formula & symmetry & case & experiment & method & remark & result \\
\hline
ε-Ti$_2$N & P4$_2$/mnm & - & formation enthalpy -397.4 kJ/mol, or -1.373 eV/atom (handbook value quoted as experimental) & PET-MAD-S 1.6 (machine-learned potential) & - & enthalpy of formation -1.50 eV per atom \\
Ga$_2$ScAlO$_6$ & P1 & +1% biaxial strain in the (100) plane & - & PBEsol & - & electron effective mass 0.34 m_e \\
Cs$_2$GeF$_6$ & Fm$\bar{3}$m & - & a = 9.01 Å (K2PtCl6 type (J1_1)), density 4.1 g/cm³ (I1_1) & PBE & - & lattice parameter along the a axis 9.178 Å; crystallographic density D$_x$ 3.887 g/cm^3; mean distance to the closest neighbouring atom 2.159 Å \\
L10 NiCu & P4/mmm & - & - & LDA & doubtful & D(E) averaged from about 0.2 eV below to about 0.2 eV above E$_F$ 1.075 states/eV per atom \\
cubic spinel CdIn$_2$O$_4$ & - & -3% biaxial strain in the (110) plane, other dimensions held & - & CHGNet 0.3.0 (machine-learned potential) & - & strain-induced change in total energy 22.00 meV/atom; mean in-plane normal stress in the tension-positive convention -9.476 GPa \\
Sr$_2$GeMnO$_6$ & P$\bar{3}$m1 & at 3 GPa & - & PBEsol0 & not the ground state & highest spin magnetic moment among all atomic sites 2.592 μ_B \\
CoTa$_2$O$_6$ & C2/m & - & CoTa2O6 (P42/mnm): volume 11.43 Å³/atom (diffraction) & PBEsol & - & average volume per atom 12.0 Å³/atom \\
Li$_2$TaSbO$_6$ & P4/m & - & - & PBE & - & crystallographic density D$_x$ 5.939 g/cm^3; mean distance to the closest neighbouring atom 2.063 Å; lattice parameter along the a axis 5.410 Å; lattice parameter c 3.942 Å; average distance from the Sb site to its 6 nearest neighbors 1.983 Å \\
Y3Al4N7 & C2/m & - & - & PET-OMat-S (machine-learned potential) & - & enthalpy of formation -1.30 eV per atom \\
Sc3InN4 & R-3m & +3.6% uniaxial strain along [1-100] & - & PET-OMat-S (machine-learned potential) & - & average volume per atom 12.2 Å³/atom \\
ordered Sn$_{0.5}$Si$_{4.5}$C & P3 & +2% biaxial strain in the (0001) plane, other dimensions held & - & PBE & - & mean distance to the closest neighbouring atom 2.043 Å; shortest bond length from Si to its first coordination sphere 1.931 Å; maximum first-shell Si–neighbour separation r$_{max}$ 2.441 Å \\
CaPbTi2O5Se & Amm2 & - & - & r2SCAN & doubtful & electron effective mass 0.96 m_e \\